Computed values

| crystal | space group | case | functional | remark | result | lab value |
|---|---|---|---|---|---|---|
| MgRh2NiC | P4/mmm | -1.6% biaxial strain in the (110) plane | HSE06 hybrid DFT | - | calculated E_gap 0.00 eV | - |
| Y2VPO8 | I-4m2 | - | DFT (PBEsol) | - | softest optical mode frequency at q = 0 (negative if unstable) 93.96 cm-1; average high-frequency dielectric constant 3.837; lattice thermal conductivity (κxx + κyy + κzz)/3 at 300 K 8.377 W m-1 K-1; κ_lat ⊥ c at 300 K 7.237 W m-1 K-1; κL,c(300 K) 10.66 W m-1 K-1; lattice thermal conductivity (κxx + κyy + κzz)/3 at 300 K with one isotope per element 8.385 W m-1 K-1 | - |
| AcScSeO6 | P312, no. 149 | same cell size and shape as AcScTeO6 | DFT (PBEsol) | without LO-TO splitting | highest phonon wavenumber at q = 0 (without LO–TO splitting) 628 cm-1 | - |
| YZnSbO | P4/nmm, no. 129 | - | GW (G0W0 from HSE06) | - | calculated E_gap 1.01 eV | - |
| Mg6ZnO7 | I4/mmm, no. 139 | under biaxial strain of +2.4% in the (110) plane | PET-OMAD-S (machine-learned potential) | - | lattice thermal conductivity (κxx + κyy + κzz)/3 at 300 K 13.14 W m-1 K-1; κ_lat ⊥ c at 300 K 15.90 W m-1 K-1; lattice thermal conductivity (κxx + κyy + κzz)/3 at 300 K with one isotope per element 13.60 W m-1 K-1 | - |
| delta-Pd2Al3 | - | - | r2SCAN meta-GGA | - | softest optical mode frequency at q = 0 (negative if unstable) 147.4 cm-1 | - |
| KLiO | F-43m, no. 216 | same cell size and shape as LiAgO | r2SCAN meta-GGA | without LO-TO splitting | highest phonon wavenumber at q = 0 (without LO–TO splitting) 444 cm-1 | - |
| strontium disulfide (SrS2) | I4/mcm, no. 140 | under 3 GPa | HSE06 hybrid DFT | - | calculated E_gap 2.35 eV | SrS2 (C2/c): band gap = 2.47 eV (nanostructure, diffuse reflectance) |
| Hf2ZrSSe5 | P3m1, no. 156 | - | r²SCAN+D3(BJ) | - | softest optical mode frequency at q = 0 (negative if unstable) 18.39 cm-1 | - |
| NiAg5 | Cmmm, no. 65 | +1.5% equibiaxial strain in (001), other strain components zero | EAM (force field) | - | softest optical mode frequency at q = 0 (negative if unstable) 84.09 cm-1 | - |
| zircon-type hafnium orthosilicate | - | - | PBEsol+SOC | - | softest optical mode frequency at q = 0 (negative if unstable) 135.6 cm-1 | - |
| Si4C3Ge | I-42m, no. 121 | under uniaxial strain of +1.6% in the [001] direction, other dimensions fixed | r2SCAN meta-GGA | - | strain energy 2.894 meV atom⁻¹; uniaxial tensile stress (negative in compression) 4.696 GPa | - |
| ordered AlP0.2As0.8 | I-4m2, no. 119 | - | MS1 | - | calculated minimum vertical band gap 2.044 eV | - |
| Cs2RbNi3H9 | R-3m, no. 166 | - | MACE-MPA-0 (machine-learned potential) | - | Voigt–Reuss–Hill shear modulus 18.16 GPa; modulus of elasticity (Hill average) 45.71 GPa; C11 51.35 GPa; C12 23.46 GPa; C13 10.84 GPa; C33 95.36 GPa | - |
| SrPbN2 | I-42d, no. 122 | - | PET-OMat-S+D3(BJ) (machine-learned potential) | doubtful: the cell is unstable against strain in DFT | C11 186.2 GPa; C12 59.08 GPa; C13 52.03 GPa; C33 62.85 GPa; C44 34.29 GPa | - |
| CdMgS2 | Pmn21 | +2.4% uniaxial strain along [001], other dimensions held | optB88-vdW | - | strain energy 2.587 meV atom⁻¹; uniaxial tensile stress (negative in compression) 1.636 GPa | - |